First-principles data

| Formula | Symmetry | System | Theory | Enthalpy of formation [eV per atom] | experimental value |
|---|---|---|---|---|---|
| SmNb2N4 | Cmcm, no. 63 | - | r2SCAN | -1.42 | - |
| CrTiBr6 | P-31c, no. 163 | - | r2SCAN+rVV10 | -1.25 | - |
| Na2CdTe2 | Ibam, no. 72 | - | r2SCAN+rVV10 | -0.86 | - |
| Sr2FeAlO6 | Fm-3m, no. 225 | - | r2SCAN | -2.61 | - |
| Mg2Si | Fm-3m, no. 225 | no spin | r2SCAN | -0.20 | Mg2Si (Fm-3m): formation enthalpy = -0.23 eV/atom |
| SrGeO4H2 | I-42d, no. 122 | - | HSE06 | -1.88 | - |
| BaAg2O2 | I4_1/amd, no. 141 | - | r2SCAN | -1.28 | - |
| Ti8C3N | P63mc | - | r2SCAN | -0.89 | - |
| FeAsSe | P21/c | - | r2SCAN | -0.24 | - |
| Ba5Zn6 | Cmmm, no. 65 | - | revTPSS | -0.07 | - |
| CaAl2As2O7 | R32 | - | r2SCAN | -2.51 | - |
| La2ZnO4 | Pnma, no. 62 | - | r2SCAN+D4 | -3.10 | - |
| Mg2HgSe3 | Cc | - | HSE06 | -1.04 | - |
| Mo13Cr3 | Amm2, no. 38 | - | r2SCAN | 0.09 | - |
| YRhSb | Pnma | no spin | r2SCAN | -1.12 | - |
| MnRu5Al4 | P4/mmm, no. 123 | - | r2SCAN | -0.60 | - |